orthorhombic BaBr₂; HSE06; volume: 35.0 Å3/atom [measured: volume = 33.90 Å³/atom (diffraction)]